HSE06+D3 gives AgCaISe (R-3m, no. 166) a density of 4.964 g/cm³, an average nearest-neighbour interatomic distance of 2.887 Å, a lattice constant a of 4.373 Å, a lattice parameter c of 42.87 Å and an average of the 7 shortest interatomic distances from the Se site of 2.845 Å.

PET-OMat-S (machine-learned potential) gives Lu3FeSb (P4/mmm) (on the lattice of La3FeSb) a lowest optical-branch frequency at the BZ center (negative for an imaginary mode) of -33.63 cm-1.

PBEsol gives Zr2GaC (R-3m) a lowest optical-branch frequency at the BZ center (negative for an imaginary mode) of 122.4 cm-1, a basal-plane ρe-ph at 300 K of 15.74 μΩ cm, a phonon contribution to the c-axis resistivity at 300 K of 50.83 μΩ cm, a λ of 0.320 and a mean free path of electrons at 300 K of 8.706 nm.

r²SCAN gives Cs2F6RbW (Fm-3m, no. 225) a lowest optical-branch frequency at the BZ center (negative for an imaginary mode) of -85.59 cm-1.

r²SCAN gives In5P2As2Sb (Imm2) an enthalpy of formation of -0.33 eV per atom.

r²SCAN predicts that F6GaInMn (P312, no. 149) has a net magnetization of 0.56 μB/atom.

PBEsol gives 3C-Ag (+2% uniaxial strain parallel to [110]) a mean atomic volume of 16.7 Å³ per atom. Measurements on unstrained Ag (Fm-3m) find a volume of 17.06 Å³/atom (diffraction).

HSE06 gives Al5As4In2P3 (R3m, no. 160) (+1% biaxial strain parallel to (0001)) a calculated direct band gap of 1.918 eV.

PBEsol gives AlBN2 (R3m) (+0.75% uniaxial strain along [0001]) a lowest optical-branch frequency at the BZ center (negative for an imaginary mode) of 153.1 cm-1, an average lattice thermal conductivity at 300 K of 44.31 W/m-K, an in-plane (⊥ c) lattice thermal conductivity at 300 K of 49.85 W/m-K and a κl,avg (300 K, no isotope scattering) of 45.07 W/m-K.

r²SCAN gives BiCd4P2Rb (R-3m, no. 166) a N(E) within ~0.2 eV of EF of 0.092 states/eV per atom.

LDA gives ordered YAl0.25Ga0.75O3 (P-1, no. 2) an effective mass of electrons of 0.50 m_0.

PET-MAD-S 1.6 (machine-learned potential) gives Pt2SrZn3 (P6/mmm, no. 191) (+2.25% shear, axes [11-20] and [1-100]) an E(ε) − E(0) of 1.174 meV per atom and a shear component of the stress tensor of 0.881 GPa.

PET-MAD-S 1.6 (machine-learned potential) predicts that ordered GaAs0.5Sb0.5 (Pmm2, no. 25) has a mean atomic volume of 25.8 Å³ per atom.

LDA gives L10 MnPd (P4/mmm) (-1.5% uniaxial strain along [110]) a mean atomic volume of 13.5 Å³ per atom. In the lab, unstrained MnPd (P4/mmm) shows a volume of 14.84 Å³/atom (diffraction).

r²SCAN predicts that B2BaS6Si (P1, no. 1) (remark: doubtful) has a directionally averaged hole effective mass (harmonic mean) of 2.595 m_0.

revM11 predicts that ordered In1.5Ga0.5NAs (Cm, no. 8) (-1% biaxial strain parallel to (010)) has a calculated E_gap of 4.39 eV.

rVV10 predicts that CdO (R3m, no. 160) has a calculated E_gap of 0.00 eV. As measured, CdO (Fm-3m) has an optical gap of 2.3 eV.

SevenNet-l3i5 (machine-learned potential) gives CuTiZr (P4/mmm, no. 123) an enthalpy of formation of -0.12 eV per atom.

r²SCAN+SOC predicts that BaAu2GaGe (I-4m2) (-2.25% biaxial strain in the (110) plane, other dimensions held) has a N(E) within ~0.2 eV of EF of 0.416 states/eV per atom, an E(ε) − E(0) of 11.50 meV per atom and an average in-plane stress (σxx + σyy)/2 (tensile > 0) of -3.845 GPa.

PBEsol gives La2PtRh3 (R-3m, no. 166) a bulk modulus B of 158 GPa.

r²SCAN predicts that In3GaP4 (P-43m) has an enthalpy of formation of -0.39 eV per atom.

PBEsol predicts that Mo2N3Zr (P-6m2, no. 187) (remark: doubtful) has a basal-plane ρe-ph at 300 K of 46.55 μΩ cm, a phonon contribution to the c-axis resistivity at 300 K of 430.3 μΩ cm, a λ of 0.864 and a mean free path of electrons at 300 K of 2.711 nm.

HSE06 predicts that CoHf4Pt (P4/mmm, no. 123) has a N(E) within ~0.2 eV of EF of 0.496 states/eV per atom, a spin polarization near the Fermi level of -10.57 %, a G_VRH of 71.41 GPa, an isotropic Young's modulus in the Voigt–Reuss–Hill (VRH) scheme of 182.2 GPa, an elastic tensor component C11 of 236.9 GPa and an elastic tensor component C12 of 78.78 GPa.

PBEsol predicts that HgLa2Pt2 (Immm, no. 71) has an elastic-constant Debye temperature TD of 172.8 K.

AM05 gives η-AuSn4 (Ccce, no. 68) (under biaxial strain of +1.6% in the (010) plane, other dimensions fixed) a N(E) within ~0.2 eV of EF of 0.459 states/eV per atom, an E(ε) − E(0) of 5.767 meV per atom and an average in-plane stress (σxx + σyy)/2 (tensile > 0) of 2.051 GPa.

PBEsol predicts that Ba3Lu4O9 (R32, no. 155) (-1% biaxial strain parallel to (0001)) (remark: without LO-TO splitting) has a highest phonon wavenumber at q = 0 (without LO–TO splitting) of 691 cm-1.

r²SCAN predicts that GePb3SSe3 (Cm, no. 8) has an effective mass of electrons of 0.20 m_0.

HSE06 predicts that InGeSbSe4 (R3m) (+6.75% shear strain between [11-20] and [0001]) has a calculated direct band gap of 0.273 eV.

r²SCAN+D3(BJ) predicts that AsS2Ti2 (C2/m, no. 12) has a N(E) within ~0.4 eV of EF of 0.709 states/eV per atom and a highest phonon frequency at q = 0 for the cell used in the calculation of 369.8 cm-1.

PBEsol predicts that ordered In0.8Ga0.2As0.4Sb0.6 (R3m, no. 160) has a mean atomic volume of 30.8 Å³ per atom.

r²SCAN gives Mg3SSe2 (Immm, no. 71) an enthalpy of formation of -1.53 eV per atom.

optPBE-vdW gives AgPdY2 (P4/mmm, no. 123) (+1% biaxial strain parallel to (110)) (remark: without LO-TO splitting) a highest phonon wavenumber at q = 0 (without LO–TO splitting) of 160 cm-1.